At the AM05 level, MoO<sub>6</sub>V<sub>3</sub> [R3] shows a calculated E<sub>g</sub> of 0.0 eV.
As measured, GaInO3 (P63/mmc) has a volume of 11.42 Å³/atom (diffraction). According to SevenNet-l3i5+D3(BJ) (machine-learned potential), GaInO<sub>3</sub> [Cm] has a V/N of 12 Å³ per atom.
At the PBEsol level, AsGaInP [Cm] (uniaxially strained by -0.75% along [010]) shows a distance from phosphorus to the furthest atom in its first coordination sphere of 2.554 Å and a ⟨ε<sub>⊥</sub>⟩ of 0.189 %.
According to vdW-DF2, HgS<sub>2</sub>Se<sub>2</sub>Zn<sub>3</sub> [P3m1] has a V/N of 25 Å³ per atom.
As measured, unstrained K4P2Zn (R-3m) has a volume of 34.53 Å³/atom (diffraction). According to PBEsol, K<sub>4</sub>P<sub>2</sub>Zn [R-3m] ((0001) biaxial strain, ε = +4.5%) has a V/N of 36 Å³ per atom.
At the HSE06@PBE level, cristobalite-type BO<sub>4</sub>P [I-4] (uniaxially strained by -0.5% along [100]) shows a calculated E<sub>g</sub> of 9.6 eV.
Experimentally, unstrained PdSbSc (F-43m) has a band gap of 0.23 eV. At the PBEsol level, half-Heusler PdSbSc [F-43m] ((110) biaxial strain, ε = +1.5%) shows a calculated E<sub>g</sub> of 0.2 eV.
According to SCAN, CSi<sub>5</sub> [P3m1] has a V/N of 17 Å³ per atom.
According to r²SCAN, In<sub>3</sub>Ni<sub>2</sub>Pd [Cmmm] ((001) biaxial strain, ε = +2%) has a V/N of 19 Å³ per atom.
At the RPBE level, AuCuSn<sub>2</sub> [P-3m1] ((0001) biaxial strain, ε = +1%) shows a N(E) within ~0.4 eV of E<sub>F</sub> of 0.362 states/eV per atom, an energy relative to the unstrained structure of 1.685 meV per atom and an average of the two in-plane principal stresses (tension taken as positive) of 1.175 GPa.
According to PBE, CuMnNi<sub>2</sub> [Cmmm] (remark: not the ground state; doubtful) has a spin polarization near the Fermi level of -22.07 %.
At the revPBE level, BaHfO<sub>6</sub>SrTi [F-43m] (remark: doubtful) shows a hole effective mass m<sub>h</sub>* harmonically averaged over directions of 1.271 m0.
According to PBEsol, a sheet of ScAsSe2Te (remark: doubtful) has an E<sub>vac</sub> − E<sub>CBM</sub> of 5.1 eV.
At the PBE level, ordered ZnS<sub>0.5</sub>Se<sub>0.5</sub> [R3m] (uniaxially strained by +1.2% along [0001]) shows a V/N of 22 Å³ per atom.
According to rev-vdW-DF2, H<sub>12</sub>N<sub>6</sub>NiO<sub>4</sub> [C2/m] (uniaxially strained by +3.6% along [010]) has a calculated E<sub>g</sub> of 1.0 eV.
At the PET-OMAD-S (machine-learned potential) level, Hf<sub>2</sub>N<sub>5</sub>Nb<sub>2</sub>Zr [R3m] shows a lowest zone-center optical phonon frequency (negative if imaginary) of 85.38 1/cm.